Calculated properties

With PET-OMAD-S (machine-learned potential), we obtain for rhombohedral ordered GeS1.5Se0.5 (#166) a modulus of rigidity (Hill average) of 36.18 GPa, a VRH Young's modulus of 89.24 GPa, a stiffness matrix element C11 of 109.9 GPa, a stiffness matrix element C12 of 30.38 GPa, a stiffness matrix element C13 of 25.41 GPa and a stiffness matrix element C33 of 119.9 GPa.

Calculations on tetragonal B2TaNbO8 (#119) with MACE-MPA-0+D3(BJ) (machine-learned potential) yield a modulus of rigidity (Hill average) of 141.1 GPa, a VRH Young's modulus of 357.2 GPa, a highest Γ-point phonon frequency of the simulation cell of 959.2 cm-1, a mixing energy relative to BNbO4 and BTaO4 in the I41/amd structure of -0.293 meV atom⁻¹, a Voigt-Reuss-Hill Poisson ratio ν_VRH of 0.266 and a polycrystalline P-wave velocity of 8.242 km/s.

Calculations on monoclinic AgPt3Au2 (#5) with EAM (force field) yield a modulus of rigidity (Hill average) of 43.89 GPa, a VRH Young's modulus of 123.4 GPa, a highest Γ-point phonon frequency of the simulation cell of 173.7 cm-1, a mixing energy relative to Ag2Au and Pt2Au in the C2/c structure of 62.55 meV atom⁻¹, a Voigt-Reuss-Hill Poisson ratio ν_VRH of 0.406 and a polycrystalline P-wave velocity of 3.788 km/s.

With PET-OMAD-S (machine-learned potential), we obtain for PtPdZn2 (Cmcm) a modulus of rigidity (Hill average) of 63.69 GPa and a VRH Young's modulus of 169.7 GPa.

Calculations on tetragonal Si2CSn (#122) with r2SCAN+D3(BJ) yield a modulus of rigidity (Hill average) of 80.28 GPa, a VRH Young's modulus of 196.5 GPa, a stiffness matrix element C11 of 209.5 GPa, a stiffness matrix element C12 of 63.55 GPa, a stiffness matrix element C13 of 87.22 GPa and a stiffness matrix element C33 of 172.4 GPa.

Calculations on triclinic Zn4Si3GeN8 (#1) with MACE-MPA-0 (machine-learned potential) yield a modulus of rigidity (Hill average) of 105.4 GPa, a VRH Young's modulus of 265.8 GPa, a highest Γ-point phonon frequency of the simulation cell of 883.7 cm-1, a mixing energy relative to ZnGeN2 and ZnSiN2 in the Pna21 structure of 3.812 meV atom⁻¹, a Voigt-Reuss-Hill Poisson ratio ν_VRH of 0.261 and a polycrystalline P-wave velocity of 8.044 km/s.

With PET-OMAD-S+D3(BJ) (machine-learned potential), we obtain for trigonal In6As3SbP2 (#157) a modulus of rigidity (Hill average) of 24.74 GPa, a VRH Young's modulus of 65.18 GPa, a highest Γ-point phonon frequency of the simulation cell of 329.5 cm-1, a mixing energy relative to In2AsSb and In2AsP in the P3m1 structure of -5.793 meV atom⁻¹, a Voigt-Reuss-Hill Poisson ratio ν_VRH of 0.317 and an empirical Vickers hardness estimate of 3.736 GPa.

Calculations on tetragonal ordered Rb0.5K0.5Br (#123) with r²SCAN yield a modulus of rigidity (Hill average) of 9.59 GPa, a VRH Young's modulus of 24.43 GPa, a stiffness matrix element C11 of 41.05 GPa, a stiffness matrix element C12 of 6.10 GPa, a stiffness matrix element C13 of 6.42 GPa and a stiffness matrix element C33 of 41.66 GPa.

As measured, Pd (Fm-3m) has a shear modulus of 46.1 GPa (fcc), a Young's modulus of 121 GPa, a C11 of 227.1 GPa (single crystal, 300 K), a C12 of 176 GPa (cubic, single crystal), a C44 of 71.2 GPa (0 K, low-temperature limit) and a Poisson's ratio of 0.3893 (298 K, quasi-isotropic). With GGA-PBE, we obtain for Pd (Fm-3m) a modulus of rigidity (Hill average) of 42.16 GPa, a VRH Young's modulus of 116.8 GPa, a stiffness matrix element C11 of 200.4 GPa, a stiffness matrix element C12 of 155.1 GPa, a stiffness matrix element C44 of 63.86 GPa and a Voigt-Reuss-Hill Poisson ratio ν_VRH of 0.386.

Calculations on monoclinic Nb2V2CN3 (#8) with PET-MAD-S 1.6 (machine-learned potential) yield a modulus of rigidity (Hill average) of 115.1 GPa and a VRH Young's modulus of 300.9 GPa.

Calculations on monoclinic ordered Sc0.5In0.5N (#12) with GGA-PBE yield a modulus of rigidity (Hill average) of 105.4 GPa and a VRH Young's modulus of 264.2 GPa.

With MACE-MPA-0 (machine-learned potential), we obtain for TaNbFe4Al2 (R-3m) a modulus of rigidity (Hill average) of 125.5 GPa, a VRH Young's modulus of 321.0 GPa, a stiffness matrix element C11 of 418.4 GPa, a stiffness matrix element C12 of 160.4 GPa, a stiffness matrix element C13 of 150.1 GPa and a stiffness matrix element C33 of 423.6 GPa.